First-principles data

formula	space group	case	method	theoretical E_gap [eV]	experiment
In₂Ga₂AlAs₅	R3m, No. 160	on the lattice of In2Ga2AlP5	sX-LDA	1.00	-
HfSb₂	P4/nmm, No. 129	-	HSE06	0.00	-
InAlN₂	P3m1, No. 156	-	ωB97X	6.98	Al0.5In0.5N (alloy, wurtzite, P63mc): optical gap 2.56 eV (film, sputtered on sapphire, degenerate n-type 10^20-10^21 cm-3, Burstein-Moss shifted)
Cs₂CdS₂	Ibam, No. 72	-	HSE06	3.27	-
MgCd2Ge3As6	C2	-	HSE12s	0.00	-
HfPtZn₄	P6/mmm, No. 191	-	N12-SX	0.00	-
AuMgBi	R-3m, No. 166	-	r2SCAN	0.00	-
Cs₂CaMgBi₂	P-4m2, No. 115	-	r2SCAN0	2.02	-
CuAlSe₂	P4₂/m, No. 84	-	GW (G0W0@r2SCAN)	3.52	CuAlSe2 (chalcopyrite, I-42d): band gap 2.67 eV (298 K)
Rb₂AgAlBr₆	Fm-3m, No. 225	-	mTASK	2.93	-
ScNbMoGa	P4mm, No. 99	+0.5% biaxial strain in the (110) plane	r2SCAN-L	0.00	-
orthorhombic LaYO₃	-	-	evGW0@r2SCAN	8.06	-
PdTe₂Se₃	Pm, No. 6	-	HSE06	0.00	-
Cu₂O	Pn-3m, No. 224	+3% uniaxial strain along [110]	MS0	0.70	unstrained Cu2O (Pn-3m): band gap 2.17 eV (0 K, direct)
F	R-3m, No. 166	-	RS-DDH	10.43	-
CaO	P6₃/mmc, No. 194	+1.5% biaxial strain in the (0001) plane	mTASK	5.37	unstrained CaO (Fm-3m): band gap 7.0 eV
TiHfS2Se2	P-3m1	at 6 GPa	LDA	0.00	-
Cd2ZnSeTe2	I-4m2	-	LDA	0.57	-
RbLiTeI₆	P312, No. 149	-	WC	2.00	-
MgScRh₄	F-43m, No. 216	on the lattice of MgLaRh4	HSE12+SOC	0.00	-
K2NaH2F	Cm	+2.4% biaxial strain in the (001) plane, other dimensions held	DD-RSH-CAM	6.38	-
HfTaAg	P4/nmm, No. 129	-	HSE06	0.00	-
Hf₂Pt₂Se₇Te	P3m1, No. 156	at 4 GPa	LDA (VWN)	0.00	-
TaHfS₃Se	P3m1, No. 156	on the lattice of VHfS3Se	vdW-DF-cx	0.00	-
gamma-MoC	-	+2% biaxial strain in the (0001) plane	WC+SOC	0.00	unstrained MoC (phase not stated): band gap 0 eV (a metal, no gap)
Be6S5O	P31m	+1.6% biaxial strain in the (0001) plane, other dimensions held	mBEEF	4.24	-
NiAu₂CuSn₂	Immm, No. 71	at 16 GPa	HSE06	0.00	-
delafossite YCuO₂	R-3m, No. 166	+2.4% biaxial strain in the (0001) plane, other dimensions held	GLLB-SC	4.85	unstrained YCuO2 (phase not stated): optical gap 3.5 eV
AuAg₄Sb	P2/m, No. 10	-	HSE06	0.00	-
Ga3P2Sb	I-4m2	+2.4% biaxial strain in the (001) plane, other dimensions held	HSE03	0.89	Ga3P2Sb (alloy, F-43m): band gap 1.7 eV (film, spectroscopic ellipsometry)
Cu₂InAlO₄	P2/m, No. 10	-	DD-r2SCANH	2.91	-
Mg2CdZn3Te6	P3m1	+2.4% biaxial strain in the (0001) plane, other dimensions held	ωB97X	5.91	-